Computed values

- AuCaP [No. 194]: HSE06 volume 20.9 Å³/atom [observed: volume 20.47 Å³/atom (diffraction)]
- AuNbTi [No. 129], external pressure of 4 GPa: SevenNet-l3i5 (machine-learned potential) lowest zone-centre optic mode frequency (negative when imaginary) 68.25 cm-1